DFT results

## Au2SnBi in No. 187
PBEsol results
lowest optical phonon at the zone centre (negative if imaginary): 56.67 cm⁻¹

## V3GeN in No. 63, at 10 GPa
r²SCAN results
longest distance from Ge to its first shell of neighbours: 2.523 Å
change in volume: -4.321 %

## Ca4SnBi in No. 99
PET-MAD-S 1.6 (machine-learned potential) results
elastic constant C44: 19.91 GPa
Poisson's ratio (Hill average): 0.215
longitudinal speed of sound in a polycrystal: 3.764 km/s
transverse speed of sound in a polycrystal: 2.267 km/s
elastic Debye temperature: 232.2 K

## Al2B2N3P in P3m1
PBE+D3(BJ) results
formation energy: -0.65 eV per atom

## wurtzite GaP, -2.4% uniaxial strain along [0001], other dimensions held
HSE06@PBE results
calculated smallest direct gap: 1.984 eV
expt.: GaP (P63mc): band gap = 2.19 eV (nanostructure, film, 10 K, photoluminescence excitation)

## Bi2Cd in No. 139
r2SCAN+rVV10 results
lowest optical phonon at the zone centre (negative if imaginary): -34.72 cm⁻¹

## Ga3PAs2 in No. 36
PET-MAD-S 1.6 (machine-learned potential) results
formation energy: -0.45 eV per atom

## Sc4Te3 in No. 166
PBEsol results
volume: 25.0 Å³ per atom